Formula & Space group & System & Method & Remark & Result & experiment \\
\hline
Pb$_2$RuBiO$_6$ & No. 225 & - & HSE03 & - & highest spin moment of any atom 2.173 μB & - \\
Gd2Sn2O7 & C2/m & - & HSE & - & calculated energy band gap 4.22 eV & Gd2Sn2O7 (Fd-3m): band gap 4.9 eV (experimental value quoted from Pei et al.) \\
ordered PtSe$_{0.125}$S$_{0.875}$ & No. 1 & - & MN12-L & - & calculated lowest direct bandgap 0.743 eV & - \\
CeLi$_2$In & No. 123 & - & GGA-PBEsol & - & C13 25.56 GPa; C33 34.91 GPa; C44 32.93 GPa; polycrystalline Poisson's ratio ν (Hill average) 0.190; polycrystalline P-wave velocity 3.521 km s⁻¹; speed of sound (shear waves, polycrystal) 2.178 km s⁻¹ & - \\
ordered Ta$_4$CoAl$_{0.5}$Ga$_{0.5}$ & No. 89 & -1% biaxial strain in the (001) plane & HISS & - & electronic DOS in a window of about ±0.4 eV centered on the Fermi energy 0.510 states/eV per atom; E$_{strain}$ 4.830 meV per atom; average of the two in-plane principal stresses (tension taken as positive) -4.926 GPa & - \\
alpha-magnesium pyrovanadate & - & -3% uniaxial strain along [010], other dimensions held & N12 & - & calculated energy band gap 3.08 eV & - \\
bismuth niobate & No. 36 & - & HSE & - & cell length a 3.892 Å; b 15.15 Å; lattice parameter c 5.659 Å; mass density 7.282 g/cm^3; mean nearest-neighbour (NN) spacing 2.000 Å; shortest Bi nearest-neighbour distance 2.236 Å & BiNbO4 (phase not stated): density 7.297 g/cm³ (from XRD lattice parameters) \\
SrPbBi$_2$ & No. 123 & on the lattice of SrGaBi2 & GGA-PBEsol & - & electronic DOS in a window of about ±0.2 eV centered on the Fermi energy 0.608 states/eV per atom; ⟨v$_F$⟩ 7.142 10⁵ m/s & - \\
PdCu$_4$Sn & No. 216 & - & LDA & - & electronic DOS in a window of about ±0.2 eV centered on the Fermi energy 0.467 states/eV per atom & - \\
ordered Ca$_2$Ir$_2$GaSi$_{0.5}$Ge$_{0.5}$ & No. 107 & - & r²SCAN & - & calculated energy band gap 0.00 eV & - \\
Ni$_3$ZnO$_7$ & No. 148 & +2% biaxial strain in the (0001) plane, other dimensions held & GGA-PBEsol & doubtful & m$_h$* (harmonic average over directions) 5.332 m_e & - \\
Sn4GePb3 & P3m1 & - & r²SCAN & - & formation enthalpy 0.15 eV atom⁻¹ & - \\
Fe2LuBaO5 & #123 & - & GGA-PBEsol & - & net magnetic moment μ 0.76 μB/atom & - \\
Li$_6$PO$_5$I & No. 216 & - & SevenNet-0 (machine-learned potential) & - & minimum optical phonon frequency ω$_{min}$ at the Γ point (imaginary modes negative) 120.2 cm-1 & - \\
krypton & No. 225 & at 4.5 GPa & BEEF-vdW & - & mean atomic volume 35.1 Å3/atom & - \\
CuNb$_{13}$O$_{33}$ & No. 12 & +1.5% biaxial strain in the (100) plane & GGA-PBEsol & - & mean atomic volume 14.3 Å3/atom & unstrained CuNb13O33 (C2/m): volume 14.04 Å³/atom (294 K, diffraction) \\
YMnC2 & Cmcm & spins up-up-down-down & HSE & - & net magnetic moment μ 0.00 μB/atom & - \\
K$_2$HfPoO$_6$ & No. 225 & - & PET-MAD-S 1.6 (machine-learned potential) & - & shear modulus (VRH average) 103.5 GPa; Hill-averaged Young's modulus 254.7 GPa; C11 368.4 GPa; C12 52.53 GPa; C44 77.45 GPa; polycrystalline Poisson's ratio ν (Hill average) 0.231 & - \\
ScBi$_3$Sb$_2$Te$_9$ & No. 156 & -0.5% uniaxial strain along [11-20] & r2SCAN+D3(BJ) & - & calculated lowest direct bandgap 0.540 eV & - \\
ZnGaAlS$_4$ & No. 82 & at 0.5 GPa & r²SCAN & - & m$_h$* (harmonic average over directions) 0.556 m_e & - \\
CsMgBiBr$_6$ & No. 163 & - & r²SCAN & - & electron effective mass m* 1.14 m_e & - \\
CaPd$_5$AlGa & No. 42 & - & LDA & - & calculated energy band gap 0.00 eV & - \\
GeTeF$_6$ & No. 148 & at 5 GPa & LDA & - & m$_h$* (harmonic average over directions) 0.491 m_e & - \\
hexagonal strontium nickelate & No. 194 & -1.5% uniaxial strain along [1-100] & HSE & - & average transverse strain 0.316 % & - \\
C$_2$N$_2$Se & No. 64 & at 4 GPa & r2SCAN+rVV10 & - & mean atomic volume 16.5 Å3/atom & C2N2Se (Pbca) at ambient pressure: volume 20.38 Å³/atom (diffraction) \\
hexagonal close-packed lutetium & - & +1.5% uniaxial strain along [11-20], other dimensions held & vdW-DF2 & - & electronic DOS in a window of about ±0.2 eV centered on the Fermi energy 1.801 states/eV per atom; ⟨v$_F$⟩ 2.819 10⁵ m/s; E$_{strain}$ 1.692 meV per atom; uniaxial normal stress (compression negative) 1.260 GPa & - \\
ScIrCo2 & P4/mmm & - & HSE & doubtful: a missing or small moment may come from starting with too little spin, or none & electronic DOS in a window of about ±0.2 eV centered on the Fermi energy 0.727 states/eV per atom; ⟨v$_F$⟩ 4.622 10⁵ m/s & - \\
Ba2LiO2F & R-3m & - & TASK & - & electron effective mass m* 0.67 m_e & - \\
chalcopyrite CuGaTe2 & I-42d & -0.5% uniaxial strain along [110] & B1WC & - & calculated lowest direct bandgap 1.253 eV & unstrained CuGaTe2 (I-42d): band gap 1.24 eV (at about 300 K) \\
Ge$_3$NbO$_8$ & No. 65 & on the lattice of Hf3NbO8 & WC & - & electronic DOS in a window of about ±0.4 eV centered on the Fermi energy 0.165 states/eV per atom & - \\
ordered Nb$_2$W$_{2.5}$Mo$_{0.5}$ & No. 123 & - & HSE & - & calculated energy band gap 0.00 eV & - \\
Co$_6$Ga$_5$Ge & No. 65 & spins ferromagnetic & OFR2 & - & electronic DOS in a window of about ±0.4 eV centered on the Fermi energy 0.489 states/eV per atom; spin polarization near the Fermi level 33.56 %; highest spin moment of any atom 0.503 μB & - \\